Simulation summary

| formula | functional | calculated band-gap energy [eV] | expt. |
|---|---|---|---|
| body-centered cubic Mo | r2SCAN | 0.0 | band gap = 0 eV (a metal, no gap) |